First-principles data

crystal  space group  system  measured  method  remark  result
BaTeF6  C2/m  -  BaTeF6 (Fdd2): volume = 16.11 Å³/atom (diffraction)  HSE06 hybrid DFT  doubtful  average volume per atom 26 Å3/atom
RhCuAl4  P4/mcc  -  -  rev-vdW-DF2  -  average volume per atom 15 Å3/atom
MnSeF  P3m1  +1.5% shear strain between [11-20] and [1-100]  -  r2SCAN meta-GGA  -  electronic density of states near the Fermi level (within about 0.2 eV) 0.326 states/eV per atom; average electron speed at the Fermi level 3.193 10⁵ m/s; spin polarization P close to the Fermi level 99.99 %; largest single-site spin moment (m_max) 3.980 μ_B
Mg2Zn3S5  I4/mmm  -  -  HSE06 hybrid DFT  -  calculated min. direct gap 2.222 eV
Ca2Hg2SiGe  P-6m2  -  -  GGA-PBEsol  -  electronic density of states near the Fermi level (within about 0.2 eV) 0.197 states/eV per atom; Voigt–Reuss–Hill shear modulus 32.24 GPa; VRH Young's modulus 80.47 GPa; C11 132.2 GPa; C12 55.83 GPa; C13 28.34 GPa
Sr3Al2As3P  C2  +2.4% [100] uniaxial strain, lateral dimensions fixed  -  GGA-PBEsol  -  total energy per atom referenced to zero strain 4.185 meV/atom; uniaxial stress (tension positive) 2.086 GPa
MgCdZn2S4  Cm  -  -  r2SCAN+D4  -  CBM effective mass 0.21 m₀
LaLuCu2O2Se2  P4mm  -  -  r2SCAN+D3(BJ)-ATM  -  minimum optical phonon frequency ω_min at the Γ point (imaginary modes negative) 51.77 cm-1; mean electronic dielectric constant ε∞ 7.322; direction-averaged n(0) 2.706